How well do first-principles methods describe Na4Ge2Te5 (P-1)?

Volume
- calculated, r2SCAN+rVV10: 30.5 Å³/atom
- calculated, r2SCAN: 31.27 Å³/atom
- expt.: 31.18 Å³/atom (diffraction)